Compound & Symmetry & Case & experimental value & Theory & Remark & V/N [Å³/atom] \\
\hline
YSc4N5 & I4/m & +2% biaxial strain in the (110) plane & - & PET-MAD-S 1.6 (machine-learned potential) & - & 12 \\
CdMg4S4Te & R3m & - & - & PBE & - & 25 \\
Hf3Cu & Pm-3m & - & - & PET-OMat-S (machine-learned potential) & - & 20 \\
NiFe & Pm-3m & - & NiFe (P4/mmm): volume = 11.49 Å³/atom (diffraction) & vdW-DF-cx & - & 11 \\
HfPtSe4 & P2/m & +0.8% biaxial strain in the (100) plane & - & PBE+D3(BJ) & - & 23 \\
ordered Ta0.5Nb0.5Ni3 & Pmm2 & - & - & SevenNet-l3i5 (machine-learned potential) & - & 12 \\
ordered Si0.5Ge0.5 & Cm & (001) biaxial strain, ε = +1% & - & Tersoff (force field) & - & 22 \\
SnSi6C7 & R3m & - & - & PBEsol & - & 11 \\
Au & - & - & volume = 16.88 Å³/atom (293 K, diffraction) & TPSS & - & 17 \\
β-CrPO4 & Cmcm & - & CrPO4 (Imma): volume = 11.74 Å³/atom (diffraction) & PBEsol & not the ground state & 10 \\
TiPt3SSe7 & Pm & under uniaxial strain of +1.6% in the [010] direction & - & r²SCAN+D3(BJ) & - & 21 \\
CuS & P42/mmc & under uniaxial strain of -1.6% in the [100] direction & unstrained CuS (P63/mmc): volume = 16.96 Å³/atom (295 K, diffraction) & MACE-MPA-0 (machine-learned potential) & - & 18 \\
SnSi2O6 & C222 & - & - & MACE-MPA-0+D3(BJ) (machine-learned potential) & - & 16 \\
ordered Hf0.5Zr0.5Se2 & R-3m & (0001) biaxial strain, ε = +0.5% & - & PBEsol & - & 21 \\
HgBrI & P-4m2 & - & - & LDA & - & 34 \\
InGa4AlN6 & Cm & - & - & PBEsol & - & 12 \\